Formula & Space group & System & Theory & Remark & Result & measured \\
\hline
LiSrSb & Pnma & - & DFT-r2SCAN & - & average electron effective mass 0.44 m_e & - \\
Li2Zn3Mo4N8 & P-3m1 & - & DFT-HSE06 & - & calculated smallest direct gap 2.31 eV & - \\
Ti2LaKO6 & R3, No. 146 & - & DFT-r2SCAN & - & enthalpy of formation -3.3 eV/atom & - \\
Cu2SrS2 & P-3m1, No. 164 & - & DFT-r2SCAN & - & volumetric mass density 5.00 g cm⁻³; energy above the lowest-energy combination of other phases 40 meV atom⁻¹; cohesive energy per atom 4.18 eV/atom & - \\
SnIn2CaO6 & R3, No. 146 & - & DFT-HSE06 & - & enthalpy of formation -1.9 eV/atom & - \\
Bi2SrLiI & P4/nmm, No. 129 & - & rev-vdW-DF2 & - & enthalpy of formation -0.9 eV/atom & - \\
CuTe2I & P21/c & - & r²SCAN+rVV10 & - & average electron effective mass 1.14 m_e & - \\
MoTaKO6 & R3m, No. 160 & gap: G0W0, wavelength: 285, thickness: 500 & DFT-r2SCAN & - & calculated Kane energy parameter of the lowest vertical band-to-band transition 0.10 eV & - \\
BePtSe2 & P42/mmc & temperature: 300 & Boltzmann equation in PET-MAD, on a structure that the potential relaxed and DFT didn't & - & direction-averaged lattice thermal conductivity at room temperature from the phonon BTE with a machine-learning interatomic potential 32.61 W/(m·K); κph at room temperature along the most thermally conductive direction, from the BTE using a machine learning potential (MLP) 40.44 W/(m·K); lowest principal lattice thermal conductivity (LTC) at room temperature from a phonon BTE calculation with a machine learning potential (MLP) 16.95 W/(m·K); κL,max/κL,min at room temperature (MLIP, BTE) 2.39; average isotopically pure lattice thermal conductivity at room temperature (BTE, machine-learning potential) 34.79 W/(m·K); average phonon broadening relative to mode frequency at room temperature from the BTE with a machine-learning force field 0.3 % & - \\
PtNiTa & I4mm, No. 107 & - & DFT-r2SCAN & - & volumetric mass density 16.48 g cm⁻³; energy above the lowest-energy combination of other phases 1 meV atom⁻¹; cohesive energy per atom 6.68 eV/atom; total density of states (TDOS) at EF 0.41 per eV per atom & - \\
scheelite-type sodium bismuth tungstate & I-4, No. 82 & - & DFT-r2SCAN & without LO-TO splitting & ω_max(Γ) 917 1/cm & NaBiW2O8 (alloy, I41/a): highest zone-centre phonon = 910 cm⁻¹ (Raman) \\
CdSrBaSb2 & Cmc21, No. 36 & - & DFT-HSE06 & - & enthalpy of formation -1.0 eV/atom & - \\